First-principles data

When Fe2V3O8 (Cm) is calculated with r2SCAN+U, the volume is 11 Å³/atom.

We ran r2SCAN+rVV10 on YCF (C2/m) and found that its volume is 14 Å³/atom.

We ran r2SCAN+rVV10 on CuTaMo₂S₆ (P6₃/mcm, hexagonal) and found that its volume is 17 Å³/atom.

When ordered KBr₀.₅Cl₀.₅ (Cm, monoclinic) is calculated with HSEsol, the volume is 33 Å³/atom.

We ran DFT (PBE) on CuMnF₆ (P-1, triclinic) and found that its volume is 12 Å³/atom.

We ran r2SCAN meta-GGA on Cr₂TiO₆ (P4₂/mnm, tetragonal) and found that its volume is 10 Å³/atom.

We ran r2SCAN meta-GGA on Cs₃Mo₆Se₇ (Amm2, orthorhombic) and found that its volume is 33 Å³/atom.

We ran r2SCAN+rVV10 on FePS3 (C2/m) and found that its volume is 19 Å³/atom. Experiment gives it a volume of 19.73 Å³/atom (diffraction).